{"formula": "HgGa4Sb4Te", "sg": "R3m, No. 160", "xc": "DFT-HSE06", "cell volume per atom [Å³ per atom]": 30.1}
{"formula": "CsAgSiC", "sg": "Ama2, No. 40", "xc": "AM05", "remark": "doubtful: it relaxed to a cell whose proportions differ from the given one's by over 8%", "cell volume per atom [Å³ per atom]": 39.1}
{"formula": "HfTaAlC", "sg": "P-6m2, No. 187", "case": "cell parameters taken from TiTaAlC", "xc": "HSEsol", "calculated band gap [eV]": 0.00}
{"formula": "BeHgS2", "sg": "R3m, No. 160", "xc": "DFT-HSE06", "calculated lowest direct bandgap [eV]": 1.897}
{"formula": "Ta2WSiC4", "sg": "P3m1", "xc": "SCAN", "N(E) within ~0.2 eV of EF [states/eV per atom]": 0.459}
{"formula": "RbAgAsCl6", "sg": "C2", "xc": "DFT (LDA)", "remark": "doubtful: it includes the strain energy of another functional's geometry", "E_form [eV per atom]": -0.99}
{"formula": "MnCoZn4", "sg": "P4/mmm, No. 123", "case": "[100] axis strained uniaxially by -1%", "xc": "DFT-PBEsol", "c-axis lattice parameter [Å]": 10.06, "ρ [g/cc]": 8.283, "average nearest-neighbor distance [Å]": 2.509, "shortest Mn–neighbor distance in the first coordination shell [Å]": 2.572, "longest Mn bond length in the first coordination shell [Å]": 2.744, "mean transverse strain ε_trans [%]": 0.449}
{"formula": "Ba2AgAuO4", "sg": "C2/m, No. 12", "case": "+3.38% [100]/[001] shear strain", "xc": "rev-vdW-DF2", "lowest zone-centre optic mode frequency (negative when imaginary) [1/cm]": 42.09}
{"formula": "Sc3Pd2Ni", "sg": "P4/mmm, No. 123", "case": "[110] axis strained uniaxially by -3%", "xc": "DFT-PBEsol", "cell volume per atom [Å³ per atom]": 16.5}
{"formula": "SnTe3", "sg": "P4/mmm, No. 123", "xc": "DFT-PBEsol", "calculated band gap [eV]": 0.00}
{"formula": "MgGeAs2O8", "sg": "C2/m, No. 12", "xc": "MACE-MPA-0+D3(BJ) (machine-learned potential)", "remark": "without LO-TO splitting", "highest Γ-point phonon frequency [1/cm]": 907}
{"formula": "Ga3AlPAs3", "sg": "Pmm2, No. 25", "case": "[010] axis strained uniaxially by +0.75%", "xc": "DFT-r2SCAN", "lowest zone-centre optic mode frequency (negative when imaginary) [1/cm]": 73.26, "orientationally averaged electronic relative permittivity εr,∞": 10.16, "static refractive index n(0) averaged over directions": 3.188}
{"formula": "Mn2AlB2 MAB phase", "case": "[100] axis strained uniaxially by -1%", "measured": "unstrained Mn2AlB2 (Cmmm): volume = 9.35 Å³/atom (diffraction)", "xc": "DFT-PBEsol", "cell volume per atom [Å³ per atom]": 8.8}
{"formula": "TaNiP", "sg": "P63/mmc, No. 194", "xc": "DFT-HSE06", "K0 [GPa]": 249}
{"formula": "Hf3Ru6InGa2", "sg": "Immm, No. 71", "xc": "DFT-r2SCAN", "cell volume per atom [Å³ per atom]": 15.6}
{"formula": "LaZrPb", "sg": "P4/nmm, No. 129", "xc": "DFT-HSE06", "N(E) within ~0.4 eV of EF [states/eV per atom]": 0.858}
{"formula": "LuNbS4", "sg": "C2/c, No. 15", "xc": "DFT-r2SCAN", "conduction-band effective mass [m_0]": 0.40}
{"formula": "Sc6AsPS4", "sg": "C2/m, No. 12", "xc": "DFT (LDA)", "N(E) within ~0.4 eV of EF [states/eV per atom]": 0.458}
{"formula": "ZnCdGeSe4", "sg": "I-4", "xc": "r²SCAN+D3(BJ)-ATM", "remark": "doubtful: it includes the strain energy of another functional's geometry", "E_form [eV per atom]": -0.57}
{"formula": "SrHgSn", "sg": "P63mc, No. 186", "xc": "DFT-PBEsol", "cell volume per atom [Å³ per atom]": 27.9}
{"formula": "TiVMoIr", "sg": "F-43m, No. 216", "xc": "PET-OMat-S (machine-learned potential)", "E_form [eV per atom]": -0.53}
{"formula": "Heusler-type Mn3Si", "case": "[001] axis strained uniaxially by -2.4%", "measured": "unstrained Mn3Si (Fm-3m): volume = 11.67 Å³/atom (diffraction)", "xc": "DFT-HSE06", "remark": "doubtful", "cell volume per atom [Å³ per atom]": 10.9}
{"formula": "CoNiCuSn2", "sg": "P3m1, No. 156", "case": "cell parameters taken from CoNiCuAl2", "xc": "HSE12s+SOC", "remark": "doubtful: the cells may differ in a second way, such as a distortion that only some of them made, so their differences needn't come from the stated change", "N(E) within ~0.2 eV of EF [states/eV per atom]": 0.333}
{"formula": "RuPd2NiGe2", "sg": "P-4m2, No. 115", "case": "[001] axis strained uniaxially by +1%", "xc": "DFT-PBEsol", "lowest zone-centre optic mode frequency (negative when imaginary) [1/cm]": 83.83}